Calculated properties

compound & symmetry & system & method & remark & result & observed \\
\hline
rhombohedral GaInO6Sc2 & #146 & ε_biax = +1.5% in the (0001) plane & PBE & doubtful & harmonic mean of the directional hole effective masses 2.870 m_0 & - \\
antiperovskite CGaMn3 & - & antiferromagnetic order between adjacent (111) planes & PW91 & - & average DOS within approximately ±0.4 eV of the Fermi level 0.791 states/eV per atom; highest spin moment of any atom 2.012 μ_B; energy referenced to the solution from a ferromagnetic initial guess -25.81 meV per Mn atom & CGaMn3 (Pm-3m): ordered moment 1.54 μB (powder, for Mn, 150 K, neutron diffraction) \\
rock-salt HfN & Fm-3m & - & PBE & - & bulk modulus 272 GPa & bulk modulus 306 GPa (rock salt, from single-crystal elastic constants) \\
cubic ordered AlAs0.25P0.75 & #215 & - & MACE-MPA-0+D3(BJ) (machine-learned potential) & - & E_form -0.54 eV/atom & - \\
monoclinic AlN2Y & #12 & - & r2SCAN+SOC & doubtful: it includes the strain energy of another functional's geometry & E_form -1.39 eV/atom & - \\
HfW2Ti5C8 & C2/m & - & PET-OMat-S (machine-learned potential) & - & bulk modulus 270 GPa & - \\
monoclinic Bi2NbO8Ta & #6 & - & PBEsol & - & a-axis lattice constant 4.560 Å; b 3.213 Å; c 11.40 Å; volumetric mass density 8.152 g/cm^3; mean nearest-neighbour distance 2.046 Å; interaxial angle β in the conventional cell 90.11 ° & - \\
orthorhombic NbO8Ti3 & #25 & ε_biax = +3% in the (100) plane & MACE-MPA-0 (machine-learned potential) & - & average volume per atom 18.8 Å3/atom & - \\